Relaxed structures from a DFT study of H on S's site in WS2 (P63/mmc)

They can include metastable forms and reference structures, such as a clean host or a free molecule. Learned potentials proposed many of the starting structures, and made any amorphous part.

A periodic cell (HS35W18, charge -1), relaxed in r2SCAN+rVV10 with forces of up to 0.20 eV/Å left:
54
Lattice="9.5115 0 0 4.7557 8.2372 0 0 0 12.4942" pbc="T T T"
S 1.585 0.916 1.554
S 4.753 0.916 1.556
S 7.921 0.917 1.551
S 3.168 3.664 1.556
S 6.337 3.666 1.556
S 9.509 3.666 1.553
S 4.753 6.408 1.557
S 7.925 6.41 1.557
S 11.094 6.409 1.552
W 3.162 1.827 3.115
W 6.333 1.828 3.113
W 9.503 1.827 3.107
W 4.746 4.574 3.118
W 7.918 4.574 3.115
W 11.088 4.575 3.114
W 6.333 7.32 3.116
W 9.505 7.319 3.117
W 12.673 7.32 3.113
S 1.58 0.92 4.673
S 4.754 0.919 4.674
S 7.925 0.919 4.669
S 3.165 3.662 4.676
S 6.339 3.662 4.673
S 9.51 3.66 4.671
S 4.752 6.411 4.676
S 7.924 6.409 4.675
S 11.097 6.409 4.675
S 3.133 1.801 7.799
S 6.369 1.884 7.772
S 7.891 4.525 7.772
S 11.022 4.51 7.816
S 4.73 4.578 7.803
S 6.335 7.348 7.795
S 9.526 7.311 7.783
S 12.709 7.42 7.825
H 9.825 1.61 8.354
W 4.772 0.922 9.336
W 3.154 3.638 9.346
W 4.781 6.423 9.347
W 7.932 6.393 9.333
W 11.111 6.406 9.34
W 1.616 0.882 9.424
W 7.947 1.076 9.363
W 9.401 3.592 9.371
W 6.327 3.673 9.368
S 3.206 1.829 10.926
S 6.332 1.819 10.92
S 4.718 4.588 10.909
S 7.931 4.583 10.919
S 11.058 4.555 10.881
S 6.356 7.272 10.926
S 9.528 7.309 10.878
S 12.68 7.369 10.874
S 9.531 1.82 10.965

A periodic cell (HS35W18, charge -2, atomic moments summing to 0.9 μB), relaxed in r2SCAN+rVV10:
54
Lattice="9.5115 0 0 4.7557 8.2372 0 0 0 12.4942" pbc="T T T"
S 1.594 0.91 1.56
S 4.763 0.91 1.564
S 7.928 0.915 1.557
S 3.175 3.663 1.563
S 6.35 3.661 1.564
S 9.52 3.663 1.566
S 4.763 6.4 1.568
S 7.933 6.405 1.564
S 11.107 6.407 1.558
W 3.167 1.827 3.123
W 6.344 1.827 3.124
W 9.511 1.82 3.118
W 4.758 4.561 3.13
W 7.927 4.572 3.127
W 11.102 4.579 3.125
W 6.343 7.318 3.125
W 9.516 7.311 3.127
W 12.681 7.324 3.123
S 1.592 0.916 4.684
S 4.761 0.914 4.685
S 7.931 0.918 4.686
S 3.171 3.658 4.69
S 6.352 3.657 4.69
S 9.522 3.658 4.685
S 4.762 6.405 4.686
S 7.93 6.407 4.688
S 11.11 6.41 4.692
S 3.126 1.832 7.786
S 6.374 1.818 7.778
S 7.954 4.521 7.795
S 11.086 4.52 7.784
S 4.77 4.585 7.818
S 9.508 7.307 7.79
S 6.329 7.38 7.8
S 12.689 7.379 7.789
H 9.346 1.754 8.437
W 4.762 0.921 9.338
W 7.925 6.397 9.341
W 11.112 6.398 9.335
W 7.917 0.945 9.397
W 1.597 0.95 9.397
W 6.364 3.628 9.357
W 9.541 3.62 9.371
W 3.176 3.653 9.352
W 4.758 6.451 9.351
S 3.19 1.827 10.921
S 6.313 1.819 10.933
S 4.768 4.587 10.89
S 7.938 4.572 10.906
S 11.103 4.574 10.908
S 6.355 7.315 10.908
S 9.513 7.307 10.88
S 12.665 7.315 10.916
S 9.512 1.824 10.954

A periodic cell (HS35W18, atomic moments summing to 0.9 μB), relaxed in r2SCAN+rVV10 with forces of up to 0.14 eV/Å left:
54
Lattice="9.5115 0 0 4.7557 8.2372 0 0 0 12.4942" pbc="T T T"
S 1.592 0.92 1.56
S 4.76 0.922 1.562
S 7.928 0.92 1.559
S 3.176 3.667 1.562
S 6.344 3.667 1.563
S 9.515 3.67 1.558
S 4.76 6.411 1.563
S 7.931 6.414 1.563
S 11.099 6.414 1.563
W 3.169 1.831 3.12
W 6.339 1.831 3.12
W 9.51 1.831 3.113
W 4.754 4.576 3.122
W 7.925 4.577 3.12
W 11.094 4.577 3.119
W 6.339 7.323 3.12
W 9.509 7.324 3.122
W 12.681 7.323 3.12
S 1.586 0.924 4.675
S 4.76 0.922 4.68
S 7.934 0.923 4.675
S 3.173 3.667 4.679
S 6.347 3.665 4.68
S 9.516 3.664 4.675
S 4.76 6.413 4.678
S 7.93 6.412 4.679
S 11.101 6.412 4.678
S 3.111 1.837 7.789
S 6.401 1.818 7.799
S 7.971 4.543 7.808
S 11.069 4.545 7.802
S 4.758 4.57 7.805
S 6.31 7.338 7.777
S 9.507 7.326 7.776
S 12.707 7.322 7.778
H 9.47 1.427 8.3
W 1.517 0.926 9.343
W 4.756 0.929 9.324
W 6.375 3.659 9.345
W 7.921 6.424 9.336
W 11.108 6.416 9.336
W 7.996 0.881 9.361
W 3.154 3.663 9.353
W 9.533 3.709 9.433
W 4.759 6.426 9.354
S 3.144 1.811 10.888
S 6.353 1.809 10.888
S 9.505 1.849 10.936
S 4.768 4.567 10.895
S 7.911 4.612 10.93
S 11.113 4.612 10.941
S 9.505 7.34 10.88
S 12.672 7.327 10.918
S 6.349 7.355 10.902

A periodic cell (HS35W18, charge -3), relaxed in HSE06:
54
Lattice="9.5115 0 0 4.7557 8.2372 0 0 0 12.4942" pbc="T T T"
S 11.102 6.472 1.526
S 1.594 0.887 1.568
S 4.761 0.927 1.571
S 7.915 0.928 1.556
S 3.15 3.662 1.588
S 6.344 3.676 1.573
S 9.546 3.653 1.594
S 4.748 6.406 1.576
S 7.942 6.405 1.574
W 3.159 1.789 3.121
W 6.341 1.839 3.12
W 9.506 1.764 3.113
W 4.745 4.576 3.122
W 7.937 4.573 3.119
W 11.097 4.707 3.118
W 6.34 7.305 3.119
W 9.534 7.338 3.121
W 12.663 7.347 3.118
S 9.548 3.648 4.64
S 1.588 0.89 4.668
S 4.761 0.927 4.671
S 7.922 0.93 4.679
S 3.147 3.662 4.653
S 6.347 3.676 4.669
S 4.747 6.408 4.663
S 7.941 6.403 4.665
S 11.105 6.471 4.712
S 6.408 1.829 7.795
S 3.112 1.858 7.785
S 7.987 4.538 7.83
S 11.052 4.536 7.815
S 4.763 4.572 7.806
S 6.315 7.343 7.792
S 9.501 7.33 7.8
S 12.701 7.318 7.778
H 9.437 1.26 8.307
W 1.544 0.939 9.344
W 4.76 0.941 9.324
W 3.167 3.689 9.348
W 6.365 3.674 9.345
W 4.749 6.405 9.35
W 11.111 6.42 9.342
W 7.985 0.874 9.357
W 7.917 6.423 9.35
W 9.533 3.712 9.46
S 3.17 1.837 10.876
S 6.345 1.828 10.878
S 9.51 1.839 10.92
S 4.765 4.571 10.895
S 7.894 4.616 10.92
S 11.131 4.624 10.927
S 6.332 7.339 10.89
S 12.686 7.309 10.907
S 9.507 7.351 10.867

A periodic cell (HS35W18, charge -3), relaxed in DD-RSH-CAM with forces of up to 0.10 eV/Å left:
54
Lattice="9.5115 0 0 4.7557 8.2372 0 0 0 12.4942" pbc="T T T"
S 11.104 6.469 1.525
S 1.593 0.891 1.566
S 4.763 0.925 1.569
S 7.916 0.928 1.556
S 3.15 3.662 1.587
S 6.345 3.675 1.573
S 9.543 3.655 1.59
S 4.751 6.405 1.574
S 7.939 6.407 1.573
W 3.158 1.789 3.121
W 6.341 1.838 3.121
W 9.508 1.77 3.113
W 4.747 4.575 3.123
W 7.936 4.575 3.12
W 11.096 4.701 3.119
W 6.338 7.311 3.12
W 9.535 7.335 3.121
W 12.666 7.346 3.119
S 9.545 3.65 4.645
S 1.586 0.894 4.67
S 4.763 0.926 4.673
S 7.923 0.93 4.679
S 3.148 3.662 4.655
S 6.348 3.675 4.67
S 4.75 6.408 4.666
S 7.938 6.405 4.667
S 11.107 6.468 4.713
S 6.407 1.828 7.793
S 3.11 1.857 7.784
S 7.986 4.537 7.828
S 11.051 4.534 7.814
S 4.763 4.572 7.805
S 6.314 7.342 7.789
S 9.502 7.329 7.799
S 12.701 7.319 7.776
H 9.441 1.259 8.305
W 1.542 0.935 9.343
W 4.76 0.941 9.324
W 3.166 3.688 9.347
W 6.365 3.673 9.345
W 4.75 6.406 9.349
W 7.915 6.423 9.349
W 11.112 6.42 9.342
W 7.985 0.875 9.356
W 9.532 3.714 9.461
S 3.169 1.836 10.876
S 6.344 1.827 10.879
S 9.509 1.84 10.919
S 4.765 4.57 10.896
S 7.893 4.617 10.922
S 11.132 4.624 10.928
S 6.332 7.339 10.892
S 12.685 7.31 10.908
S 9.507 7.35 10.868
